crystal; space group; case; theory; mean atomic volume [A^3/atom]; lab value
NbMoAs2 (niobium molybdenum arsenide); Imm2; -; DFT (PBEsol); 16.5; -
Ca3PbF8 (calcium lead fluoride); Pm-3m; -; optPBE-vdW; 15.0; -
Ga2Te5; I4/m; -1.2% biaxial strain in the (001) plane; WC; 30.0; -
Mg4IrPtAl2; P-6m2; -; DFT (r2SCAN); 17.6; -
TaV3Si2C2; P3m1; -; r2SCAN+SOC; 11.8; -
intermetallic TaZrCrMo3; R3m; -; hybrid DFT (HSE06); 16.6; -
Sr3Al2As3P; C2; +2.4% uniaxial strain along [100]; BEEF-vdW; 27.5; -
ClN3Si; P21/m; -; DFT (PBEsol); 19.0; -
CdHg2ZnTe4 (cadmium mercury zinc telluride); P-4m2; +2% isotropic strain within the (110) plane; DFT (PBEsol); 33.1; -
antifluorite disodium telluride; -; -; DFT (r2SCAN); 32.1; volume 32.42 Å³/atom (diffraction)
zinc blende magnesium selenide; F-43m; -; r2SCAN+D3(BJ); 25.9; -
CdS3Te2Zn4; R3m; -0.75% isotropic strain within the (11-20) plane; DFT (r2SCAN); 24.0; -